First-principles data

Formula & Symmetry & Method & Result & expt. \\
\hline
MoTaW$_2$ & P4/mmm & PBEsol & C$_{13}$ 182.1 GPa; C$_{33}$ 486.3 GPa; C$_{44}$ 114.2 GPa; direction-averaged ω$_p$ 6.997 eV; Drude ħω_p (ab-plane component) 6.953 eV; Drude plasma frequency for light polarized along c 7.083 eV & - \\
2H-SnS$_2$ & P$\bar{3}$m1 & PBE+D3(BJ) & C$_{13}$ 14.42 GPa; C$_{33}$ 31.12 GPa; C$_{44}$ 11.53 GPa; Voigt-Reuss-Hill Poisson ratio ν$_{VRH}$ 0.236 & C33 = 39 GPa (2H (also labelled 1T), trigonal berndtite, single crystal, 295 K, rho*v_L^2 from time-domain Brillouin scattering velocity) \\